Simulation summary

Al2SeS, sheet, +2% biaxial strain in its plane by HSE06@PBE => computed Eg (direct) 3.475 eV
TiNb3Co4 (P4/mmm), -2% biaxial strain in the (001) plane by PBE => unit-cell edge length a 5.997 Å, unit-cell parameter c 3.122 Å, crystal density 8.317 g/cm^3, average nearest-neighbor distance ⟨dNN⟩ 2.607 Å, shortest Nb–neighbor distance in the first coordination shell 2.634 Å, maximum first-shell Nb–neighbour separation r_max 3.122 Å
CoNi3Si4 (R3), (0001) plane strained biaxially by -1% by PBEsol => volume per atom 10.8 Å³/atom
TiNbGe4 (F222), -1.5% biaxial strain in the (001) plane by PBE => volume per atom 15.9 Å³/atom
rocksalt hafnium mononitride by LDA => volume per atom 11.1 Å³/atom [experiment: volume = 11.53 Å³/atom (diffraction)]
WMoAl10 (P312), -1% uniaxial strain along [1-100] by PBE => volume per atom 15.4 Å³/atom
LiCaN (Pnma), (001) plane strained biaxially by +2% by PET-OMat-S (machine-learned potential) => strain energy Es 4.812 meV per atom, half-trace of the in-plane stress tensor (compression negative) 2.640 GPa
MoTiS4 (P-3m1) by PBE+D3(BJ) => volume per atom 17.7 Å³/atom
zinc sulphide (P6_3mc), (11-20) plane strained biaxially by +1.6% by PBEsol => hole effective mass (harmonic mean over directions) 0.511 m_0, strain energy Es 3.898 meV per atom, half-trace of the in-plane stress tensor (compression negative) 2.243 GPa [experiment: unstrained ZnS (phase not stated): hole mass = 0.59 m_e]
ordered Sb2S1.5Se0.5Te, two-dimensional (2D) nanosheet by r2SCAN (remark: doubtful) => electron affinity 4.40 eV
B6O (R-3m), -4.5% uniaxial strain along [0001] by MACE-MPA-0 (machine-learned potential) => volume per atom 7.0 Å³/atom [experiment: unstrained B6O (R-3m): volume = 7.37 Å³/atom (diffraction)]
BaMg2Bi2 (P-3m1) by PBE (remark: doubtful: the cell isn't fully relaxed) => volume per atom 36.1 Å³/atom [experiment: volume = 33.63 Å³/atom (diffraction)]
B4P2AsSb (R3m) by PET-OMat-S (machine-learned potential) => volume per atom 13.9 Å³/atom
ordered CrP0.5As0.5 (P-6m2), at p = 1.5 GPa by optB88-vdW => net magnetic moment μ 1.10 μ_B/atom
GaBP2 (P-4m2) by PBE => electron band mass 0.35 m_0
Fe3Co2Pd (P-3m1) by optB86b-vdW => net magnetic moment μ 2.00 μ_B/atom
Ta5NbN6 (Cm), uniaxially strained by +3% along [100], zero transverse strain by PBEsol => strain energy Es 16.52 meV per atom, axial stress under uniaxial loading (tensile positive) 15.20 GPa
SnGeS4 (I-4), +0.8% uniaxial strain along [100] by PBEsol => electron band mass 0.34 m_0
ordered Sn0.1Si0.4Ge0.5 (I-4), under uniaxial strain of -1.6% in the [001] direction by GFN1-xTB (tight binding) => volume per atom 23.7 Å³/atom
lithium niobite (LiNbO2), (0001) plane strained biaxially by +0.5% by WC => strain energy Es 0.826 meV per atom, half-trace of the in-plane stress tensor (compression negative) 2.793 GPa
HfWN2 (P-6m2) by LAK => E_form -0.94 eV per atom
lithium hexafluorozirconate (P-31m), (0001) plane strained biaxially by +0.5% by PBEsol => computed band gap 6.83 eV
NbSnS4 (P2/m), -0.75% uniaxial strain along [010] by PBE+D3(BJ) => computed band gap 0.00 eV
ordered Ta0.75Nb0.25NO (Cm) by HSE06@PBE => computed Eg (direct) 3.630 eV